DFT results

Q: What does HSE06 give for the point defect V_Se⁰ (site 1 of 2) in monoclinic Pb3SSe2 in P2_1/m, No. 11 (24-atom supercell)?
A: The calculated largest eigenvalue gap in the neighborhood of the Fermi level is 0.396 eV and the calculated electronic gap between occupied and empty levels is 0.396 eV.

Task: estimate the HSE06 result for Si substituting for Sb in Li3SbS3 in R-3 (1 in 4).
Answer: calculated largest eigenvalue gap in the neighborhood of the Fermi level 1.789 eV, calculated electronic gap between occupied and empty levels 1.789 eV, total magnetic moment per cell 1 μ_B and maximum site-projected spin moment 0.263 μ_B

Q: What does DD-r2SCANH give for the point defect Mo_Al in 3R-AlAgO2 (substitution level 1/7)?
A: The calculated largest eigenvalue gap in the neighborhood of the Fermi level is 1.796 eV, the calculated electronic gap between occupied and empty levels is 1.796 eV, the total magnetic moment per cell is 3 μ_B and the maximum site-projected spin moment is 2.502 μ_B.
Measurements on undoped AlAgO2 (3-layer polytype, R-3m) find a band gap of 3.2 eV (powder, diffuse reflectance).

Q: What does DD-RSH-CAM give for the point defect V_N⁰ in tetragonal Al8NP7 in P-4m2, No. 115 (64-atom supercell)?
A: The calculated largest eigenvalue gap in the neighborhood of the Fermi level is 1.416 eV and the maximum site-projected spin moment is 0.013 μ_B.

Task: estimate the TM result for the point defect Gd_Ca in cotunnite-type CaF2 (substitution level 1/8).
Answer: calculated largest eigenvalue gap in the neighborhood of the Fermi level 3.446 eV and calculated electronic gap between occupied and empty levels 0.000 eV
In experiments on undoped CaF2 (Fm-3m), the band gap is 12.6 eV.

Task: estimate the HSE06 result for the point defect Zn_Cd⁰ (site 2 of 2) in orthorhombic ordered Cd0.5Zn0.5S in Pmm2, No. 25 (24-atom supercell).
Answer: calculated largest eigenvalue gap in the neighborhood of the Fermi level 2.542 eV and calculated electronic gap between occupied and empty levels 2.542 eV

Q: What does HSE06 give for the point defect Bi_Ge (site 1 of 4) in trigonal Ge2Si in P-3m1, No. 164 (substitution level 1/24)?
A: The calculated largest eigenvalue gap in the neighborhood of the Fermi level is 0.757 eV and the calculated electronic gap between occupied and empty levels is 0.000 eV.

Q: What does HSE06 give for tetragonal SnZnCu2Se4 in I-42m, No. 121?
A: The calculated largest eigenvalue gap in the neighborhood of the Fermi level is 0.701 eV and the calculated electronic gap between occupied and empty levels is 0.701 eV.
Measurements on SnZnCu2Se4 (kesterite, I-4) find a band gap of 1.05 eV (direct, at zone centre, diffuse reflectance and transmission).

Q: What does HSE06 give for the point defect Si_P (6-fold site) in orthorhombic KP in P2_12_12_1, No. 19 (substitution level 1/16)?
A: The calculated largest eigenvalue gap in the neighborhood of the Fermi level is 0.898 eV, the calculated electronic gap between occupied and empty levels is 0.898 eV, the total magnetic moment per cell is 1 μ_B and the maximum site-projected spin moment is 0.207 μ_B.

Task: estimate the HSE06+D3(BJ) result for Pb substituting for Ga (site 2 of 2) in InGaSe2 in Pmm2 (1 in 8).
Answer: calculated largest eigenvalue gap in the neighborhood of the Fermi level 0.413 eV and calculated electronic gap between occupied and empty levels 0.000 eV

Q: What does LDA give for Pb substituting for Tl in Cs2TlVSe4 in I-42m (1 in 4)?
A: The calculated largest eigenvalue gap in the neighborhood of the Fermi level is 1.471 eV and the calculated electronic gap between occupied and empty levels is 0.000 eV.

Task: estimate the HSE06 result for the point defect Te_Se⁰ (site 2 of 3) in orthorhombic Cd6Se5Te in Pmm2, No. 25 (24-atom supercell).
Answer: calculated largest eigenvalue gap in the neighborhood of the Fermi level 1.302 eV and calculated electronic gap between occupied and empty levels 1.302 eV

Q: What does HSE12s give for orthorhombic ordered Ga0.8Al0.2P0.4As0.6 in Imm2, No. 44?
A: The calculated largest eigenvalue gap in the neighborhood of the Fermi level is 1.990 eV and the calculated electronic gap between occupied and empty levels is 1.990 eV.

Task: estimate the PBEsol result for the point defect V_O⁰ (site 2 of 3) in perovskite Mn2CrSbO6 (40-atom supercell) (remark: not the ground state).
Answer: calculated largest eigenvalue gap in the neighborhood of the Fermi level 0.303 eV and calculated electronic gap between occupied and empty levels 0.303 eV

Task: estimate the PBE0 result for the point defect Se_O (site 3 of 5) in orthorhombic TaGd3O7 in C222_1, No. 20 (substitution level 1/28).
Answer: calculated largest eigenvalue gap in the neighborhood of the Fermi level 4.505 eV, calculated electronic gap between occupied and empty levels 4.505 eV, total magnetic moment per cell 84 μ_B and maximum site-projected spin moment 6.934 μ_B

Task: estimate the DD-r2SCANH result for monoclinic ordered Sn0.25Ge0.25Si0.5O2 in P2/m, No. 10.
Answer: calculated largest eigenvalue gap in the neighborhood of the Fermi level 6.070 eV and calculated electronic gap between occupied and empty levels 6.070 eV

Q: What does r²SCAN give for the point defect Cl_O (3-fold site) in rhombohedral ordered In0.5Ga0.5MnO3 in R3, No. 146 (substitution level 1/24)?
A: The calculated largest eigenvalue gap in the neighborhood of the Fermi level is 0.505 eV and the calculated electronic gap between occupied and empty levels is 0.505 eV.

Task: estimate the HSE06 result for orthorhombic KCsAs2P in Fmmm, No. 69.
Answer: calculated largest eigenvalue gap in the neighborhood of the Fermi level 0.966 eV and calculated electronic gap between occupied and empty levels 0.966 eV

Q: What does LDA give for the point defect Te_Sb (site 1 of 2) in triclinic ordered AlP0.2Sb0.4As0.4 in P1, No. 1 (substitution level 1/6)?
A: The calculated largest eigenvalue gap in the neighborhood of the Fermi level is 0.852 eV and the calculated electronic gap between occupied and empty levels is 0.000 eV.

Q: What does HSE06+D3(BJ) give for In4Ga4SSe7 in P1?
A: The calculated largest eigenvalue gap in the neighborhood of the Fermi level is 1.428 eV and the calculated electronic gap between occupied and empty levels is 1.428 eV.

Task: estimate the DD-RSH-CAM result for rhombohedral ordered InSe0.75S0.25 in R3m, No. 160.
Answer: calculated largest eigenvalue gap in the neighborhood of the Fermi level 1.481 eV and calculated electronic gap between occupied and empty levels 1.481 eV

Q: What does TASK give for monoclinic ordered In0.5Al1.5NP in Pm, No. 6?
A: The calculated largest eigenvalue gap in the neighborhood of the Fermi level is 1.089 eV and the calculated electronic gap between occupied and empty levels is 1.089 eV.

Task: estimate the DD-RSH-CAM result for the point defect Co_Ca in cubic CaSiO3 perovskite in Pm-3m, No. 221 (doped with 12.5% cobalt) (remark: doubtful: the cell's symmetry or starting geometry may have kept it from a lower structure).
Answer: calculated largest eigenvalue gap in the neighborhood of the Fermi level 7.730 eV, calculated electronic gap between occupied and empty levels 7.730 eV and maximum site-projected spin moment 2.902 μ_B

Task: estimate the SCAN result for a neutral H interstitial in InGaMgO4 in R3m (28-atom cell).
Answer: calculated largest eigenvalue gap in the neighborhood of the Fermi level 2.408 eV and calculated electronic gap between occupied and empty levels 0.000 eV